DFT results

PET-MAD-S 1.6 (machine-learned potential) gives Rb2Be8As5P in P2/m a volume of 18 Å³/atom.

HSE12s predicts that tetragonal Ag2 Mg1 Y1 in P4/mmm, #123 has a volume of 22 Å³/atom.

GGA-PBEsol predicts that Ag8Si in C2/m has a volume of 16 Å³/atom.

r²SCAN predicts that cubic ordered Ta1.75Nb1.25Cr in P-43m, #215 has a volume of 16 Å³/atom.

r²SCAN predicts that trigonal Mg1 S3 Sr2 in P-3m1, #164 has a volume of 24 Å³/atom.

r²SCAN predicts that orthorhombic ordered GaP0.5Sb0.5 in Pmc2_1, #26 has a volume of 24 Å³/atom.

GGA-PBEsol gives monoclinic Bi1 Br5 Sr4 in C2/m, #12 a volume of 38 Å³/atom.

GGA-PBEsol predicts that tetragonal Ba1 Cu1 Mg1 in P4/nmm, #129 has a volume of 28 Å³/atom.

GGA-PBEsol gives orthorhombic ordered MgS0.6Se0.4 in Immm, #71 a volume of 19 Å³/atom.

GGA-PBEsol gives PrZnSbO in P4/nmm a volume of 20 Å³/atom.

r²SCAN predicts that face-centered cubic Pt has a volume of 15 Å³/atom. Experimentally, it has a volume of 15.08 Å³/atom (diffraction).

GGA-PBEsol gives orthorhombic Ag1 Cu1 In2 Se8 Sn2 in Imm2, #44 a volume of 25 Å³/atom.

GGA-PBEsol gives tetragonal Cr1 Ni2 Rh1 in P4/mmm, #123 a volume of 12 Å³/atom.

GGA-PBEsol gives rhombohedral C2 Ga13 in R-3m, #166 a volume of 19 Å³/atom.

r²SCAN+rVV10 gives hexagonal Fe1 Nb2 V3 in P6_3/mmc, #194 a volume of 14 Å³/atom.

r²SCAN gives monoclinic Fr4 Mg2 S3 Se1 in Cm, #8 a volume of 36 Å³/atom.

PET-OMAD-S (machine-learned potential) predicts that VW2Si6 in C222 has a volume of 13 Å³/atom.

HSE06 gives Y4SnSbSeS in P2/m a volume of 26 Å³/atom.

LDA gives orthorhombic B4 U1 W1 in Cmmm, #65 (remark: doubtful) a volume of 10 Å³/atom.

GGA-PBEsol gives orthorhombic Au2 Ga1 Sn2 in Cmc2_1, #36 a volume of 24 Å³/atom.

PET-OMat-S (machine-learned potential) predicts that hexagonal Ca3 In2 Mg3 in P-62m, #189 has a volume of 30 Å³/atom.

r²SCAN predicts that orthorhombic Be1 Hg1 S2 in Pmn2_1, #31 has a volume of 19 Å³/atom.

r²SCAN gives Ti2MoPt in P4/mmm a volume of 16 Å³/atom.

r²SCAN predicts that Ta4TiC5 in Immm has a volume of 11 Å³/atom.